Computed values

When GeSi11C12 (Pm) is calculated with r2SCAN+rVV10, the K$_0$ is 227 GPa. We ran r2SCAN+rVV10 on ullmannite-type IrSbSe and found that its K$_0$ is 148 GPa. When monoclinic LiSm$_2$FeO$_6$ (P2$_1$/c) is calculated with r2SCAN+U, the K$_0$ is 124 GPa. When orthorhombic In$_2$AlN$_3$ (Imm2) is calculated with r²SCAN, the K$_0$ is 161 GPa. We ran r²SCAN on trigonal Sr$_7$CuIr$_{16}$O$_{48}$ (P31m) and found that its K$_0$ is 92 GPa. When LiLa3SnTe3 (P21/m) is calculated with r²SCAN, the K$_0$ is 37 GPa. When orthorhombic TiTaB$_2$ (Cmcm) is calculated with r²SCAN, the K$_0$ is 260 GPa. When MnWO4 (P2/c) is calculated with r²SCAN, the K$_0$ is 139 GPa. When it is measured, the bulk modulus is 131 GPa (single crystal, high-pressure single-crystal diffraction of Macavei and Schulz). We ran r²SCAN on cubic Ni$_2$GaO$_4$ (Fd$\bar{3}$m) and found that its K$_0$ is 215 GPa. When monoclinic Ca$_2$WTeO$_8$ (P2/c) is calculated with r²SCAN, the K$_0$ is 85 GPa. When triclinic Li$_2$H$_4$TeO$_6$ (P1) is calculated with r2SCAN+D4, the K$_0$ is 54 GPa. When cubic Ir$_{15}$Ga$_{16}$ (Fm$\bar{3}$m) is calculated with r²SCAN, the K$_0$ is 236 GPa. We ran r²SCAN on orthorhombic ZnRe$_2$N$_4$ (Pbcm) and found that its K$_0$ is 218 GPa. We ran r²SCAN on PdCu47Ge6 (P1) and found that its K$_0$ is 156 GPa. We ran r²SCAN on monoclinic BiSiAsO$_5$ (Cc) and found that its K$_0$ is 64 GPa. When Hf6Zr8N19 (C2/m) is calculated with r²SCAN, the K$_0$ is 195 GPa.